Calculated properties

compound & space group & case & functional & result & experiment \\
\hline
trigonal As$_9$F & P-3 & - & r²SCAN+rVV10 & magnetization M 0.0 μB per atom & - \\
monoclinic Cu$_2$Pd$_3$Te$_4$ & Cm & - & r²SCAN+rVV10 & theoretical E$_{gap}$ 0.0 eV & - \\
monoclinic Ba$_2$HfTiS$_6$ & P2$_1$/c & - & r²SCAN+rVV10 & volume per atom 23 Å³/atom & - \\
monoclinic YIn$_3$O$_3$ & P2$_1$/m & - & r2SCAN & formation energy -1.8 eV/atom & - \\
orthorhombic magnesium metasilicate (MgSiO$_3$) & Pbcn & - & the RPA on two polymorphs & random-phase approximation (RPA) correction to the energy with respect to the initial structure 0.0 meV/atom; RPA energy relative to the starting structure 0.0 meV/atom; RPA lowering of the energy relative to the starting structure 0.0 meV/atom & - \\
tetragonal Cu$_2$Sc$_2$O$_5$ & I4$_1$/amd & - & r²SCAN+U & volume per atom 12 Å³/atom & Cu2Sc2O5 (Pna21): volume 11.26 Å³/atom (diffraction) \\
monoclinic LiFe$_{21}$O$_{32}$ & C2 & - & r²SCAN+U & shear elastic modulus 69 GPa; tensile modulus 182 GPa & - \\
Bi3Sb5Te3Se9 & P21/m & (001) surface & r²SCAN+rVV10 & surface energy σ 0.1 J m-2 & - \\